| compound | space group | case | method | remark | top zone-centre optical mode [cm^-1] | experiment |
|---|---|---|---|---|---|---|
| Na2TlInBr4 | P2/m | +1.5% uniaxial strain along [100] | DFT (PBEsol) | without LO-TO splitting | 149 | - |
| ordered In<sub>0.5</sub>Ga<sub>0.5</sub>P<sub>0.5</sub>Sb<sub>0.5</sub> | P3m1, no. 156 | +2.25% shear strain between [0001] and [1-100] | DFT (PBEsol) | without LO-TO splitting | 327 | - |
| TaNbPd | P4/nmm | - | PET-MAD-S 1.6 (machine-learned potential) | without LO-TO splitting | 194 | - |
| Ti-Rh-Cu-Ga compound TiRhCuGa | F-43m, no. 216 | +1.2% biaxial strain in the (111) plane | PET-OMat-S (machine-learned potential) | without LO-TO splitting | 226 | - |
| IrSF | P3m1, no. 156 | at 2 GPa | optPBE-vdW | without LO-TO splitting | 457 | - |
| BaSrMgMoO<sub>6</sub> | F-43m, no. 216 | at 15 GPa | DFT (PBEsol) | without LO-TO splitting | 884 | - |
| ordered Si<sub>0.5</sub>Ge<sub>0.5</sub> | P3m1, no. 156 | - | rVV10+SOC | without LO-TO splitting | 393 | Si0.5Ge0.5 (diamond-type random alloy, Fd-3m): highest zone-centre phonon = 490 cm⁻¹ (film, 300 K, Raman scattering) |
| Ba4SiGeO8 | Pmn21 | at 16 GPa | PET-OMat-S (machine-learned potential) | without LO-TO splitting | 950 | - |
| CdHg2Zn2Se5 | R3m | +2.4% biaxial strain in the (0001) plane | DFT (r2SCAN) | without LO-TO splitting | 220 | - |
| titanium rhodium germanide (TiRh<sub>2</sub>Ge<sub>2</sub>) | I4/mmm, no. 139 | +3% biaxial strain in the (001) plane, other dimensions held | DFT (PBEsol) | without LO-TO splitting | 314 | - |
| La2PdTe | R-3m | - | DFT (r2SCAN) | without LO-TO splitting | 131 | - |
| C11b Cr<sub>2</sub>Al | - | +1% uniaxial strain along [100] | HSE12 | without LO-TO splitting | 450 | - |